Computed values

Task: estimate the HSE result for triclinic Zn₄Ti₃Ge₃O₁₆ (P1).
Answer: bulk modulus calculated with the HSE06 hybrid functional 170 GPa, G_HSE06 79 GPa and Young's modulus calculated with HSE06 204 GPa

Task: estimate the HSE result for Co2O3 (R-3c).
Answer: bulk modulus calculated with the HSE06 hybrid functional 286 GPa, G_HSE06 183 GPa and Young's modulus calculated with HSE06 453 GPa

Q: What does HSE give for tetragonal ScHfVSiO₈ (I4̄m2)?
A: The bulk modulus calculated with the HSE06 hybrid functional is 202 GPa, the G_HSE06 is 82 GPa and the Young's modulus calculated with HSE06 is 216 GPa.

Task: estimate the HSE result for Sc2Ge2O7 (Fd-3m).
Answer: bulk modulus calculated with the HSE06 hybrid functional 237 GPa, G_HSE06 136 GPa and Young's modulus calculated with HSE06 343 GPa

Q: What does HSE give for cubic barium stannate (Pm3̄m)?
A: The bulk modulus calculated with the HSE06 hybrid functional is 160 GPa, the G_HSE06 is 102 GPa and the Young's modulus calculated with HSE06 is 253 GPa.
As measured, it has a bulk modulus of 176 GPa (cubic perovskite, powder, 300 K, high-pressure synchrotron x-ray diffraction), a shear modulus of 99.9 GPa (cubic, ceramic) and a Young's modulus of 244 GPa (cubic, ceramic, 298 K, about 95% dense).

Q: What does HSE give for β-calcium tetraborate?
A: The bulk modulus calculated with the HSE06 hybrid functional is 140 GPa, the G_HSE06 is 123 GPa and the Young's modulus calculated with HSE06 is 285 GPa.

Task: estimate the HSE result for triclinic CsBaSr₂Mg₇Al₉N₁₆ (P1).
Answer: bulk modulus calculated with the HSE06 hybrid functional 135 GPa, G_HSE06 88 GPa and Young's modulus calculated with HSE06 218 GPa

Q: What does HSE give for Ir8As8Te3Se5 (R3)?
A: The bulk modulus calculated with the HSE06 hybrid functional is 169 GPa, the G_HSE06 is 111 GPa and the Young's modulus calculated with HSE06 is 273 GPa.

Q: What does HSE give for monoclinic HgAl₂SiO₆ (C2)?
A: The bulk modulus calculated with the HSE06 hybrid functional is 135 GPa, the G_HSE06 is 66 GPa and the Young's modulus calculated with HSE06 is 169 GPa.

Task: estimate the HSE result for orthorhombic ZnB₄O₇ (zinc tetraborate) (Cmcm).
Answer: bulk modulus calculated with the HSE06 hybrid functional 237 GPa, G_HSE06 141 GPa and Young's modulus calculated with HSE06 352 GPa

Task: estimate the HSE result for rynersonite (calcium metatantalate).
Answer: bulk modulus calculated with the HSE06 hybrid functional 135 GPa, G_HSE06 84 GPa and Young's modulus calculated with HSE06 209 GPa

Q: What does HSE give for α-alumina?
A: The bulk modulus calculated with the HSE06 hybrid functional is 258 GPa, the G_HSE06 is 164 GPa and the Young's modulus calculated with HSE06 is 406 GPa.
Measurements on it find a bulk modulus of 257 GPa (corundum, 298 K, isothermal, K' fixed at 4), a shear modulus of 160 GPa (density 4000 kg/m3, read from graph) and a Young's modulus of 390 GPa (99% Al2O3 ceramic).

Q: What does HSE give for orthorhombic YCoGeO₅ (Pbam)?
A: The bulk modulus calculated with the HSE06 hybrid functional is 204 GPa, the G_HSE06 is 105 GPa and the Young's modulus calculated with HSE06 is 268 GPa.

Task: estimate the HSE result for CuAl3PN5 (C2221).
Answer: bulk modulus calculated with the HSE06 hybrid functional 218 GPa, G_HSE06 124 GPa and Young's modulus calculated with HSE06 313 GPa

Q: What does HSE give for orthorhombic Dy₂O₃ (dysprosium oxide) (Pbcn)?
A: The bulk modulus calculated with the HSE06 hybrid functional is 162 GPa, the G_HSE06 is 75 GPa and the Young's modulus calculated with HSE06 is 194 GPa.
In the lab, Dy2O3 (Ia-3) shows a bulk modulus of 144 GPa (powder, sonic resonance) and a Young's modulus of 169.1 GPa (polycrystal, sonic resonance). In the lab, Dy2O3 (Mn2O3 type, Ia-3) shows a shear modulus of 64.4 GPa (polycrystal, 298 K, resonance).

Task: estimate the HSE result for rhombohedral Al₃O₃(PO₄) (R3m).
Answer: bulk modulus calculated with the HSE06 hybrid functional 187 GPa, G_HSE06 95 GPa and Young's modulus calculated with HSE06 243 GPa